First-principles data

[hybrid DFT (HSE06)] ordered In₀.₂₅Al₀.₇₅P (P6₃mc): calculated minimum vertical gap between the valence and conduction bands = 2.32 eV, ρ = 3.06 g/cm³
[hybrid DFT (HSE06)] calcite-type aluminum orthoborate: calculated minimum vertical gap between the valence and conduction bands = 8.09 eV, ρ = 3.61 g/cm³, decomposition energy ΔE_d (compound minus competing phases) = 26 meV atom⁻¹
[r2SCAN+U] Cu2Mn3F10 (P-1): calculated minimum vertical gap between the valence and conduction bands = 1.57 eV
[hybrid DFT (HSE06)] Li2FeH6 (Imm2): calculated minimum vertical gap between the valence and conduction bands = 3.53 eV
[hybrid DFT (HSE06)] Cd1 Ga4 Sb4 Te1 (Cm): calculated minimum vertical gap between the valence and conduction bands = 0.88 eV; vs experimental value: Cd1 Ga4 Sb4 Te1 (alloy, F-43m): band gap = 0.8 eV (300 K, handbook value)
[hybrid DFT (HSE06)] antimony oxysulfide (P1̄): calculated minimum vertical gap between the valence and conduction bands = 0.89 eV
[hybrid DFT (HSE06)] Bi1 Cd3 I3 (R3m): calculated minimum vertical gap between the valence and conduction bands = 2.11 eV
[hybrid DFT (HSE06)] wulfenite (lead(II) molybdate) (I4₁/a): calculated minimum vertical gap between the valence and conduction bands = 3.89 eV
[hybrid DFT (HSE06)] HfCl2 (R3m): calculated minimum vertical gap between the valence and conduction bands = 2.33 eV
[r2SCAN+U] gurimite (barium orthovanadate): calculated minimum vertical gap between the valence and conduction bands = 4.38 eV; vs experimental value: band gap = 3.8 eV (powder, diffuse reflectance)
[HSEsol] Zr2BrCl3 (P-6m2): calculated minimum vertical gap between the valence and conduction bands = 1.99 eV, ρ = 4.42 g/cm³, decomposition energy ΔE_d (compound minus competing phases) = 7 meV atom⁻¹
[hybrid DFT (HSE06)] Cl4 Hg1 Rb2 (Ama2): calculated minimum vertical gap between the valence and conduction bands = 4.34 eV